PtPdIr2Si4 (#6)
functional: DFT (PBE)
density: 11.13 g/cm³
mean distance to the nearest neighbour: 2.422 Å
lattice constant a: 5.475 Å
lattice constant b: 3.564 Å
lattice constant c: 6.101 Å
β of the conventional cell: 90.69 °

ZnS (#156)
functional: DFT (PBE)
volume: 20.2 Å³ per atom
lab value: ZnS (10-layer polytype, P63mc): volume = 19.76 Å³/atom (diffraction)